Calculated properties

crystal, space group, case, method, remark, result, expt.
Ga2AlN3, Cmc21, (310) surface, DFT-r2SCAN, -, surface energy per unit area 2.0 J/m2, -
Mo3N2, Immm, -, DFT-r2SCAN, -, bulk modulus K 341 GPa, -
CuIn3P2Te2 (0 0 1), P-4m2, -, r2SCAN+rVV10, may be polar, surface energy per unit area 1.0 J/m2, -
BiGeTe3, P-31m, -, DFT-HSE06, -, theoretical band gap 1.0 eV, -
CaCu5-type ThFe5 (20-21), -, -, DFT-r2SCAN, -, surface energy per unit area 2.0 J/m2, -
PuIrGe2, Immm, -, DFT-r2SCAN, -, largest site-resolved magnetic moment 4.94 Bohr magnetons; magnetization 0.00 T; Fermi-level spin polarization magnitude 0.00 %; min(E_non-FM) − EFM -51 meV per magnetic atom, -
ZrNiAl-type YPdAl, -, -, DFT-r2SCAN, -, modulus of rigidity 27 GPa; Young's modulus E 74 GPa, -
Sr7Pb3N2 (0 4 1), Cmmm, -, DFT-r2SCAN, -, surface energy per unit area 0.7 J/m2, -
Zr3Pd3Sb4 (2 1 1), I-43d, -, r2SCAN+rVV10, may be polar, surface energy per unit area 1.4 J/m2, -
ScInF6, R-3, -, DFT-r2SCAN, -, magnetic moment 0.0 μB/atom, -
Ba2CuIrO6, I4/m, -, DFT-r2SCAN, -, density ρ 7.81 g/cm3; ΔE vs. competing phases 14 meV atom⁻¹; crystal binding energy relative to isolated atoms 5.01 eV atom⁻¹, -
G-phase Ta6Co16Ge7, -, -, DFT-r2SCAN, -, magnetic moment 0.0 μB/atom, -
scheelite HfGeO4, -, -, G0W0 with the Bethe-Salpeter equation (from r2SCAN), -, lowest zero-momentum exciton energy EX (G0W0/BSE) 6.42 eV; theoretical exciton binding energy included in the optical gap 0.55 eV, -
YNi4As2, P42/mnm, -, DFT (LDA), -, enthalpy of formation -0.7 eV atom⁻¹, -
ordered MoTe1.5Se0.5, P63/mmc, -, DD-RSH-CAM with spin-orbit coupling, -, theoretical band gap 1.1 eV, -
Sc7ZrB24O48, P1, -, DFT-HSE06, -, theoretical band gap 1.6 eV, -
Tb3Pt4Si4, Immm, -, DFT-r2SCAN, -, enthalpy of formation -1.2 eV atom⁻¹, -
ZrSn2O6, P-31m, zinc interstitial (Zn_i), "r2SCAN, against HSE06's band edges", -, "min(ET − EV, EC − ET) for the deepest defect level 0.99 eV", -
Mn2V3O8, C2/m, -, r2SCAN+U, -, density ρ 4.55 g/cm3; ΔE vs. competing phases 27 meV atom⁻¹, -
Sc2Rh3In, R-3m, -, DFT-r2SCAN, -, density ρ 8.09 g/cm3; ΔE vs. competing phases 324 meV atom⁻¹; crystal binding energy relative to isolated atoms 5.10 eV atom⁻¹; electronic DOS g(EF) 0.70 per eV per atom, -
CdInAsS, R3m, -, G0W0 with spin-orbit coupling, -, theoretical band gap 0.9 eV, -
In2Si2O7, Fd-3m, -, DFT-r2SCAN, -, volume per atom 10 Å^3/atom, "In2Si2O7 (C2/m): volume = 11.89 Å³/atom (300 K, diffraction)"
Ti3N2, R-3c, -, DFT-r2SCAN, -, magnetic moment 0.0 μB/atom, -
SnGe4Te4Se, R3m, sodium dopant on a tin site (Na_Sn), a hydrogen-like model (on r2SCAN's band mass), a hydrogen-like estimate, "acceptor ionisation energy (EA − EV) 0.00 eV; min(ET − EV, EC − ET) for the deepest defect level 0.00 eV", -